Simulation summary

At the PET-OMAD-S (machine-learned potential) level, orthorhombic Ag1 Ba1 Ge3 in Fmm2, orthorhombic shows a V/N of 22.4 Å3/atom.
According to mBEEF, Ti2W2Ru in I4/mmm has a V/N of 15.0 Å3/atom.
In experiments on F1 Gd1 S1 (P4/nmm), the volume is 16.75 Å³/atom (diffraction). At the vdW-DF2 level, tetragonal F1 Gd1 S1 in P4/nmm, tetragonal shows a V/N of 18.1 Å3/atom.
At the LDA level, Mg2PbGeP2As2 in C2 shows a V/N of 24.7 Å3/atom.
At the HSE06 level, orthorhombic Ru1 V5 in Cmmm, orthorhombic (biaxial ε∥ = -0.75%, (100) plane) shows a V/N of 12.9 Å3/atom.
At the LDA level, Al2NP in R3m (-1.5% biaxial strain in the (0001) plane) shows a V/N of 14.3 Å3/atom.
At the r2SCAN level, tetragonal C1 Co3 Ta8 in P422, tetragonal shows a V/N of 14.7 Å3/atom.
According to LDA, tetragonal Mg1 Ta2 Zr1 in P4mm, tetragonal has a V/N of 18.9 Å3/atom.
At the MACE-MPA-0 (machine-learned potential) level, hexagonal Al1 Si3 Sr2 in P-6m2, hexagonal shows a V/N of 23.8 Å3/atom.
According to LAK, tetragonal Ag1 Al1 Mo1 Nb1 in P4mm, tetragonal has a V/N of 17.8 Å3/atom.
At the HSE06+D3(BJ) level, Pb2Ca2IBr7 in Cm shows a V/N of 33.7 Å3/atom.
According to PBEsol, GaAl3N4 in R-3m (-3% biaxial strain in the (0001) plane) has a V/N of 8.1 Å3/atom.
According to r2SCAN, MgSc2ZrO in P4/mmm has a V/N of 17.9 Å3/atom.
According to PET-OMat-S (machine-learned potential), monoclinic ordered ZnS0.5Te0.5 in C2, monoclinic has a V/N of 24.7 Å3/atom.
At the HSE06 level, tetragonal Ag1 Cd2 Pt1 in P4/mmm, tetragonal shows a V/N of 18.1 Å3/atom.
According to PBEsol, rhombohedral Al2 B1 Ga1 P4 in R3m, rhombohedral (biaxial ε∥ = -1.2%, (0001) plane) has a V/N of 17.8 Å3/atom.
In experiments on unstrained AgGaO2 (Pna21), the volume is 13.59 Å³/atom (293 K, diffraction). According to r2SCAN, α-AgGaO2 in R-3m (-2% biaxial strain in the (0001) plane) has a V/N of 11.6 Å3/atom.
According to r2SCAN, tetragonal Co1 Mo1 in P4/mmm, tetragonal has a V/N of 12.7 Å3/atom.
According to SCAN0, AgZn2InSe4 in I-42m (-4.5% biaxial strain in the (001) plane) has a V/N of 24.0 Å3/atom.
According to optB88-vdW, tetragonal Cl2 Cs2 F4 Pt1 in I4/mmm, tetragonal has a V/N of 22.4 Å3/atom.
Experiment gives unstrained Ag1 P2 (P21/c) a volume of 18.76 Å³/atom (diffraction). At the PET-OMat-S (machine-learned potential) level, monoclinic Ag1 P2 in P21/c, monoclinic (biaxial ε∥ = +2%, (100) plane) shows a V/N of 19.7 Å3/atom.
As measured, SiC (R3m) at ambient pressure has a volume of 10.34 Å³/atom (diffraction). According to GFN1-xTB (tight binding), SiC in Pnnm (at 3 GPa) has a V/N of 11.4 Å3/atom.
According to r2SCAN, AlAu2Cu9 in P-3m1 has a V/N of 12.8 Å3/atom.
At the r2SCAN level, LiCdSb in P63mc shows a V/N of 24.6 Å3/atom.
At the BLYP level, tetragonal Bi2 Li2 Mg1 Zn1 in P-4m2, tetragonal shows a V/N of 26.8 Å3/atom.
At the r2SCAN level, tetragonal Al1 Cu1 Hg2 Se4 in I-42m, tetragonal shows a V/N of 25.3 Å3/atom.
At the MS-PBEl level, ZrTiMoPd in F-43m shows a V/N of 16.9 Å3/atom.
At the EAM (force field) level, WMo in Cmmm shows a V/N of 15.8 Å3/atom.
At the HSE06 level, HgCd3Se3Te in P3m1 shows a V/N of 30.6 Å3/atom.
According to r2SCAN, orthorhombic C1 Ge3 Si2 in Imm2, orthorhombic (at p = 5 GPa) has a V/N of 17.1 Å3/atom.
As measured, unstrained Ag1 Al1 Se2 (I-42d) has a volume of 23.83 Å³/atom (diffraction). According to r2SCAN, trigonal Ag1 Al1 Se2 in P3m1, trigonal (uniaxial strain ε = +0.75% along [1-100]) has a V/N of 21.5 Å3/atom.
According to HSE06, monoclinic Ge1 Si1 Sn1 in C2/m, monoclinic (biaxial ε∥ = -1.6%, (100) plane) has a V/N of 24.8 Å3/atom.